First-principles data

| crystal | symmetry | case | theory | remark | result | measured |
|---|---|---|---|---|---|---|
| beta1-Ni3Si | - | - | revPBE | - | volume 11.0 Å^3/atom | - |
| matlockite-type LaOCl | - | - | HSE06+D3 | - | formation energy from the elements -3.46 eV atom⁻¹ | formation enthalpy = -1028 kJ/mol (powder, 298 K, oxide melt drop solution calorimetry) |
| NaCl-type BaS | - | - | r2SCAN+D3 | - | polycrystalline shear modulus G 26.6 GPa; isotropic Young's modulus 66.9 GPa; ν (polycrystalline) 0.259; c11 104 GPa; c12 17.1 GPa; c13 17.1 GPa | - |
| double perovskite Ba2MgWO6 | Fm-3m, No. 225 | - | PBE+D3 | the highest polar mode's | ωTO(Γ) 586 1/cm | - |
| potassium yttrium fluoride (K3YF6) | P21/c, No. 14 | - | revPBE | - | volume 20.8 Å^3/atom | - |
| Pr-Ni compound PrNi | Cmcm, No. 63 | - | BLYP | - | volume 23.8 Å^3/atom | volume = 22.06 Å³/atom (diffraction) |
| zinc bromide (ZnBr2) | I41/acd, No. 142 | - | HSE06+D3 | - | formation energy from the elements -1.00 eV atom⁻¹ | formation enthalpy = -78.6 kcal/mol (298 K) |
| spinel Fe2GeO4 | - | - | rev-vdW-DF2 | - | magnetic moment per atom 1.14 μB per atom | - |
| NaNO2 | Imm2 | - | r2SCAN meta-GGA | - | volume 13.0 Å^3/atom | volume = 13.83 Å³/atom (diffraction) |
| cotunnite-type SrH2 | Pnma | - | PBE0 | - | formation energy from the elements -0.62 eV atom⁻¹ | formation enthalpy = -42.3 kcal/mol (distorted PbCl2 type) |
| Li2WO3(TeO3) | P21/c, No. 14 | - | PBE0 | - | calculated minimum direct energy gap 5.69 eV | - |
| cesium bismuth selenide (CsBi3Se5) | Pnma, No. 62 | - | r2SCANh | - | calculated Eg 1.64 eV | - |
| B1 NaF | - | - | r2SCANh | - | ωTO(Γ) 264 1/cm | zone-centre TO phonon = 245 cm⁻¹ (rock-salt, far-IR reflectance) |
| TlTiO(PO4) | Pna21, No. 33 | - | PBE+D3 | D3 may have made this false | high-frequency dielectric constant 4.49 | - |
| bcc K | - | - | RPBE | - | c33 3.6 GPa; c44 2.4 GPa; c66 2.4 GPa | C44 = 1.88 GPa (bcc, single crystal, 295 K, adiabatic) |
| fct FePt | - | - | optB88-vdW | - | magnetic moment per atom 1.62 μB per atom | net moment = 1.7 μB/atom |
| yttrium chloride (YCl3) | C2/m, No. 12 | - | r2SCAN meta-GGA | - | formation energy from the elements -2.63 eV atom⁻¹ | formation enthalpy = -1000 kJ/mol (single crystal, 298 K) |
| hexagonal close-packed Tl | - | - | DFT-LDA | - | vL 2.06 km/s; shear sound velocity 0.742 km/s; characteristic Debye temperature Θ 80.5 K | longitudinal speed of sound = 1630 m/s (293 K), transverse speed of sound = 480 m/s, Debye temperature = 78.5 K (low-temperature value) |
| gamma-Si3N4 | Fd-3m | - | GGA-PBE | - | vL 12.6 km/s; shear sound velocity 7.92 km/s; characteristic Debye temperature Θ 1262 K | longitudinal speed of sound = 12.55 km/s (cubic spinel (gamma), ceramic, Brillouin scattering), transverse speed of sound = 7.84 km/s (cubic spinel (gamma), ceramic, Brillouin scattering); Si3N4 (phase not stated): Debye temperature = 1150 K |
| B2 HfRu | - | - | vdW-DF2 | - | volume 18.1 Å^3/atom | volume = 16.77 Å³/atom (diffraction) |
| niobium bromide (NbBr5) | P-1, No. 2 | on the r2SCAN+rVV10 structure | QSGW | - | calculated Eg 3.57 eV | NbBr5 (phase not stated): band gap = 2.0 eV |
| Ag5SbS4 | Cmc21 | - | PBE+D3 | - | calculated Eg 0.65 eV | band gap = 1.62 eV (stephanite, powder, diffuse reflectance spectroscopy) |
| HfB2O5 | P21/c, No. 14 | - | r2SCAN0 | - | c33 487 GPa; c44 168 GPa; c66 142 GPa | - |
| beta-LiGaO2 | - | - | DFT-LDA | - | calculated minimum direct energy gap 3.43 eV | band gap = 5.6 eV (orthorhombic) |
| α′-NaV2O5 | - | - | PBE+U | - | V spin moment 0.40 μB | - |
| Mo2BC | Cmcm, No. 63 | - | rev-vdW-DF2 | - | vL 8.18 km/s; shear sound velocity 4.68 km/s; characteristic Debye temperature Θ 708 K | Debye temperature = 529 K (orthorhombic, polycrystal, calorimetric, computed per mole of Mo atoms, not per all atoms) |
| minium (Pb3O4) | - | - | vdW-DF-cx | - | formation energy from the elements -1.07 eV atom⁻¹ | formation enthalpy = -718.6 kJ/mol (298 K, Kubaschewski thermochemical tables) |
| thallium chloride (TlCl) | Pm-3m, No. 221 | - | r2SCAN+rVV10 | - | maximum phonon frequency at Γ with the non-analytical term correction 169 1/cm; ωLO(Γ) 169 1/cm | zone-centre LO phonon = 158 cm⁻¹ (infrared reflectivity oscillator fit) |
| cubic Hf3N4 | I-43d, No. 220 | - | SCAN | - | formation energy from the elements -1.75 eV atom⁻¹ | - |
| Pd(IO3)2 | Pbca | on the r2SCAN+rVV10 structure | r2SCAN0 | - | calculated Eg 3.91 eV | - |
| lithium lutetium fluoride (LiLuF4) | I41/a, No. 88 | - | rev-vdW-DF2 | - | unit-cell parameter a 5.147 Å; cell parameter along the c axis 10.584 Å | a = 5.132, c = 10.59 Å (scheelite type) |
| stannite-type Cu2ZnSnSe4 | - | - | OFR2 | - | unit-cell parameter a 5.654 Å; cell parameter along the c axis 11.321 Å | a = 5.696, c = 11.385 Å |